Calculated properties

Compound  Symmetry  Case  Theory  Remark  Result  experiment
elemental antimony  No. 123  -  SevenNet-l3i5 (machine-learned potential)  -  cell volume per atom 30.0 A^3/atom  Sb (R-3m): volume = 29.99 Å³/atom (78 K, diffraction)
SrBi2O4  -  sheet, +1.5% biaxial strain in its plane  PET-OMAD-S (machine-learned potential)  -  strain energy Es 1.566 meV/atom; average in-plane stress σ2D (+ tensile, − compressive) 0.899 N/m  -
Fe4CoNi3  P4mm  -  MEAM (force field)  without LO-TO splitting  ω_max(Γ) 288 cm^-1  -
GeSi2N4  No. 11  ε_biax = -1.6% in the (001) plane  PET-MAD-S 1.6 (machine-learned potential)  -  strain energy Es 7.594 meV/atom; average in-plane normal stress (+ tensile, − compressive) -7.079 GPa  -
ordered Sn0.5Si0.5O2  No. 3  uniaxial [010] strain of -1.5%  DFT-PBEsol  -  length of lattice vector a 5.771 angstrom; unit cell dimension b 5.170 angstrom; lattice constant c 8.404 angstrom; density ρ 4.229 g/cm³; mean distance to the closest neighbouring atom 1.718 angstrom; shortest bond length from Si to its first coordination sphere 1.621 angstrom  -
KLaZr2O6  No. 38  -  MACE-MPA-0 (machine-learned potential)  -  cell volume per atom 14.7 A^3/atom  -
ZrMoCN  No. 156  uniaxial [0001] strain of +1.5%  DFT (r2SCAN)  -  length of lattice vector a 3.076 angstrom; lattice constant c 5.714 angstrom; density ρ 7.561 g/cm³; mean distance to the closest neighbouring atom 2.232 angstrom; shortest bond length from C to its first coordination sphere 2.182 angstrom; d_max from C to its first coordination shell 2.377 angstrom  -
Zn2AsBr  No. 160  -  MACE-MPA-0 (machine-learned potential)  -  cell volume per atom 28.0 A^3/atom  -
LiPd2FeO4  No. 12  -  DFT (LDA)  -  average DOS within approximately ±0.2 eV of the Fermi level 0.503 states/eV per atom; spin polarization ratio near the Fermi energy -22.53 %; maximum atom-resolved spin moment 1.783 μ_B  -
α-titanium  -  ε_biax = -2.4% in the (0001) plane  DFT-PBE  -  lowest optical-branch frequency at the BZ center (negative for an imaginary mode) 124.3 cm^-1  -
Fe5Co2  No. 69  ε_biax = +1.2% in the (001) plane  EAM (force field)  -  cell volume per atom 11.7 A^3/atom  -
Co2HfWO8  No. 38  -  DFT-PBE  not the ground state  formation energy from the elements -1.70 eV atom⁻¹  -